Simulation summary

crystal & space group & case & functional & result & experiment \\
\hline
orthorhombic Pd3Cu13 & Amm2, orthorhombic & - & DFT-r2SCAN & unit-cell parameter a 7.329 Å; b lattice parameter 7.188 Å; c 7.391 Å & - \\
trigonal Ga3BN2P2 & P3m1, trigonal & - & DFT-r2SCAN & unit-cell parameter a 3.341 Å; c 11.27 Å; density 4.725 g/cm3; nearest-neighbor distance averaged over all atoms 1.922 Å; minimum interatomic distance 1.585 Å & - \\
PtNi5 & P4/mmm & - & DFT-r2SCAN & unit-cell parameter a 2.587 Å; c 10.30 Å; density 11.78 g/cm3; nearest-neighbor distance averaged over all atoms 2.473 Å; minimum interatomic distance 2.449 Å & - \\
monoclinic Pt3CuAl8 & C2/m, monoclinic & gold substituting for platinum (Au_Pt) (site 2 of 2), 1/9 substitution & DFT-PBEsol & unit-cell parameter a 7.189 Å; b lattice parameter 4.150 Å; c 13.76 Å; mean dopant-site bond length (CN = 8) 2.606 Å; change in cell volume per atom 0.473 % & - \\
Mg2Ni3Si Laves phase & - & - & DFT-r2SCAN & unit-cell parameter a 4.947 Å; c 10.98 Å & a = 5.004, c = 11.089 Å \\
rhombohedral TaCr3S8 & R-3m, rhombohedral & - & DFT-r2SCAN & unit-cell parameter a 6.918 Å; c 16.44 Å & - \\
monoclinic Pb2SeO4F2 & C2/c, monoclinic & phosphorus substituting for oxygen (P_O) (site 1 of 2), 1/16 substitution & DFT-HSE06 & unit-cell parameter a 14.43 Å; b lattice parameter 4.803 Å; c 9.095 Å; average distance from the dopant site to its nearest neighbor 2.236 Å; change in cell volume per atom 5.604 % & - \\
beta-SrAl2O4 & P63, hexagonal & - & DFT-PBEsol & unit-cell parameter a 8.898 Å; c 8.371 Å & a = 8.926, c = 8.498 Å (diffraction) \\
trigonal Al3B3As4Sb2 & P3m1, trigonal & silicon substituting for arsenic (Si_As) (site 2 of 4), 1/12 substitution & DFT-r2SCAN & unit-cell parameter a 3.776 Å; c 19.25 Å; mean dopant-site bond length (CN = 4) 2.253 Å; change in cell volume per atom -1.137 % & - \\
trigonal ordered ZnS0.5Se0.375Te0.125 & P3m1, trigonal & bromine substituting for sulfur (Br_S) (site 3 of 4), 1/12 substitution & DFT-r2SCAN & unit-cell parameter a 3.985 Å; c 25.92 Å; mean dopant-site bond length (CN = 4) 2.708 Å; change in cell volume per atom 2.175 % & - \\
rhombohedral CsCrSe2 & R-3m, rhombohedral & - & DFT-r2SCAN & unit-cell parameter a 3.896 Å; c 24.13 Å & - \\
trigonal Mg3Y3Cu2Zn & P31m, trigonal & iron substituting for copper (Fe_Cu), 1/6 substitution & DFT-r2SCAN & unit-cell parameter a 7.443 Å; c 4.041 Å; mean dopant-site bond length (CN = 9) 2.890 Å; change in cell volume per atom -0.897 % & - \\